Calculated properties

TiSiC2 (P3m1) by PET-OMAD-S (machine-learned potential) (remark: without LO-TO splitting) => highest zone-center phonon 826 cm-1
Ruddlesden-Popper strontium orthostannate (I4/mmm) by CHGNet 0.3.0 (machine-learned potential) (remark: without LO-TO splitting) => highest zone-center phonon 613 cm-1
akimotoite (magnesium metasilicate) (R-3), (0001) in-plane biaxial strain of +3% by MACE-MPA-0 (machine-learned potential) (remark: without LO-TO splitting) => highest zone-center phonon 721 cm-1 [measured: unstrained MgSiO3 (R-3): highest zone-centre phonon = 802 cm⁻¹ (powder, 293 K, Raman spectroscopy)]
4H-germanium by GFN1-xTB (tight binding) (remark: without LO-TO splitting) => highest zone-center phonon 228 cm-1 [measured: Ge (diamond type, Fd-3m): highest zone-centre phonon = 301 cm⁻¹ (Raman scattering)]